We ran HSE on tetragonal Al$_2$PtRu (space group #123) and found that its computed band gap is 0.00 eV. We ran GW (G₀W₀@PBE) on rhombohedral WSTe (space group #160) and found that its computed band gap is 0.90 eV. We ran vdW-DF2 on hexagonal VWN$_2$ (space group #174) and found that its density of states within about 0.4 eV of the Fermi level is 0.579 states/eV per atom. When tetragonal ordered Li$_{0.5}$Rb$_{0.5}$NaS (space group #99) is calculated with r²SCAN, the mean electron effective mass is 0.35 m_e. When trigonal Zn$_2$HgMg$_3$Te$_6$ (space group #156) is calculated with LDA, the volume is 30.8 Å³/atom. We ran HISS on orthorhombic Ga$_2$Rh$_2$Y (space group #69) and found that its density of states within about 0.4 eV of the Fermi level is 0.351 states/eV per atom. We ran HSE on tetragonal InAuSc$_2$ (space group #123) (remark: without LO-TO splitting) and found that its highest zone-center phonon frequency is 234 cm-1. When orthorhombic RuW$_2$Ti (space group #71) is calculated with r²SCAN, the formation energy is -0.20 eV/atom. When tetragonal AgZn$_5$ (space group #123) is calculated with r²SCAN+SOC, the density of states within about 0.2 eV of the Fermi level is 0.292 states/eV per atom. When orthorhombic Ru$_2$MoNb$_3$ (space group #65) is calculated with GGA-PBEsol, the volume is 15.7 Å³/atom. We ran HSE on tetragonal AuCuLa$_{10}$ (space group #139) and found that its volume is 34.5 Å³/atom. Measurements on LiNO3 (R-3c) find a highest zone-centre phonon of 1385 cm⁻¹ (single crystal, polarized Raman spectroscopy). When rhombohedral lithium nitrate (space group #155) is calculated with vdW-DF-cx (remark: without LO-TO splitting), the highest zone-center phonon frequency is 1310 cm-1.